DFT results

MoW₂Al (Imm2) by DFT (r2SCAN) => cell volume per atom 15.5 Å³ per atom
BaTaO₃ (Pm-3m) by DFT-PBEsol => cell volume per atom 13.6 Å³ per atom
wurtzite cadmium telluride(10-10) slab (P6₃mc), 8.1 Å thick layer by DFT-PBE => CBM depth below vacuum 3.95 eV [measured: CdTe (F-43m): electron affinity = 4.28 eV]
Ni2P (P-62m), (10-10) surface, 15.1 Å film by DFT-PBEsol => mean nearest-neighbour (NN) spacing 2.212 angstrom, slab thickness between the outermost nuclei 13.61 angstrom, shortest nearest-neighbor distance 2.142 angstrom
θ-tantalum nitride(11-20) slab (P-6m2), 10.3 Å thick layer by DFT-PBE => mean nearest-neighbour (NN) spacing 2.174 angstrom, slab thickness between the outermost nuclei 8.679 angstrom, shortest nearest-neighbor distance 2.066 angstrom
AlB₂P₂As(11-20) slab (P3m1), 8.7 Å thick layer by DFT-PBE => surface energy per unit area 0.83 J m-2
CuAl₃ (P4/mmm), In substitutional on Al (next to 12 Al), substituted fraction x = 1/24 by PBEsol+D3(BJ) (remark: doubtful: it includes the strain energy of another functional's geometry) => substitution energy E_sub 0.67 eV
YScSi2O7 (C2), neutral O vacancy (site 2 of 4), 33-atom cell, from the pure elements by DFT (r2SCAN) => energy of formation 6.49 eV